Calculated properties

Q: What does PET-OMat-S (machine-learned potential) give for Cr8Al intermetallic (space group #139)?
A: The atomic volume is 11.8 A^3/atom.

Task: estimate the r²SCAN result for LaAgIn5 intermetallic (space group #123) ((001)-plane biaxial strain: -2.25%).
Answer: atomic volume 25.3 A^3/atom

Task: estimate the PET-OMat-S (machine-learned potential) result for Cs2Ag2HfSe4 (cesium silver hafnium selenide) (space group #21).
Answer: min. optical phonon freq. at Γ (imag. as negative) 24.97 1/cm

Q: What does r2SCAN+D3(BJ) give for AsGaO3 (space group P4mm)?
A: The atomic volume is 11.6 A^3/atom.

Q: What does PBEsol give for C2N5Nb7 (space group #71) ((010)-plane biaxial strain: +2%)?
A: The near-Fermi-level density of states (DOS, window half-width ≈ 0.4 eV) is 0.429 states/eV per atom, the E_strained − E_unstrained is 16.48 meV atom⁻¹ and the ⟨σ∥⟩ (tension positive) is 12.07 GPa.

Q: What does LDA give for C3H7NO2 (space group #2) (remark: doubtful: it includes the strain energy of another functional's geometry)?
A: The E_form is -0.62 eV/atom.
Measurements on it find a formation enthalpy of -517.1 kJ/mol.

Q: What does PBEsol give for MgZnS2 (magnesium zinc sulfide) (space group #156)?
A: The hole eff. mass (directional harmonic avg.) is 0.513 m_e.

Q: What does SCAN+rVV10 give for zirconium molybdate (space group #164) (at p = 1.5 GPa)?
A: The me* is 0.86 m_e.

Task: estimate the PBEsol+DMFT result for IrCu2Ni intermetallic (space group #139).
Answer: computed band-gap energy 0.00 eV

Q: What does PET-OMat-S (machine-learned potential) give for Mg2Co2Si3 (space group C2/m)?
A: The min. optical phonon freq. at Γ (imag. as negative) is 162.2 1/cm.

Q: What does HSE06 give for C7Si4Ti3 (space group #160)?
A: The computed band-gap energy is 1.49 eV.

Q: What does r²SCAN give for Ba2F2HgSe2 (space group #115)?
A: The bulk elastic modulus is 49 GPa.

Task: estimate the SCAN+rVV10 result for NbFe2Ni5 (space group I4/mmm).
Answer: net magnetization 0.82 μ_B/atom

Task: estimate the r²SCAN result for Ta8Co2AlGa intermetallic (space group #89) ((001)-plane biaxial strain: -1%).
Answer: near-Fermi-level density of states (DOS, window half-width ≈ 0.4 eV) 0.729 states/eV per atom, E_strained − E_unstrained 4.522 meV atom⁻¹ and ⟨σ∥⟩ (tension positive) -4.497 GPa

Q: What does rigid-ion Morse (force field) give for ZnSc2SnO6 (zinc scandium tin oxide) (space group #146)?
A: The min. optical phonon freq. at Γ (imag. as negative) is 134.4 1/cm.

Task: estimate the PET-OMat-S (machine-learned potential) result for orthorhombic bismuth(III) selenide (space group #62) (uniaxial strain ε = +0.75% along [010]).
Answer: E_strained − E_unstrained 0.284 meV atom⁻¹ and σ_uniaxial (tensile > 0) 0.381 GPa

Q: What does HSE06 give for LuMn6Se8 (lutetium manganese selenide) (space group #225) (remark: not the ground state)?
A: The computed band-gap energy is 0.00 eV.

Q: What does HSE06 give for BaAl2TiO6 (barium aluminum titanium oxide) (space group #155)?
A: The computed direct gap Eg,dir is 3.094 eV and the hole eff. mass (directional harmonic avg.) is 1.010 m_e.

Task: estimate the HSE06+D3 result for yttrium oxyiodide (space group #166).
Answer: bulk elastic modulus 30 GPa

Q: What does MACE-MPA-0 (machine-learned potential) give for BaTiS3 (space group Pm-3m)?
A: The G_VRH is 33.38 GPa, the Young's modulus (Voigt–Reuss–Hill average) is 85.69 GPa, the elastic stiffness coefficient c11 is 113.7 GPa, the elastic stiffness coefficient c12 is 42.02 GPa, the elastic stiffness coefficient c44 is 31.83 GPa and the Poisson's ratio νH in the Hill approximation is 0.283.

Q: What does HSE06+D3 give for C6H2F4O2 (space group P21/c)?
A: The computed direct gap Eg,dir is 4.329 eV.

Q: What does LDA give for 1T-palladium diselenide (uniaxial strain ε = +2.4% along [0001])?
A: The near-Fermi-level density of states (DOS, window half-width ≈ 0.2 eV) is 0.407 states/eV per atom, the mean Fermi velocity ⟨vF⟩ is 5.776 10⁵ m/s, the E_strained − E_unstrained is 2.082 meV atom⁻¹ and the σ_uniaxial (tensile > 0) is 1.481 GPa.

Task: estimate the PBEsol result for Br4I2K2Ti (space group #12).
Answer: hole eff. mass (directional harmonic avg.) 1.017 m_e and 50th-percentile optical transition energy 3.559 eV

Task: estimate the PBEsol result for I4InO12Rb (space group #5) (biaxially strained by +1% in the (001) plane, cell otherwise fixed) (remark: doubtful).
Answer: hole eff. mass (directional harmonic avg.) 2.371 m_e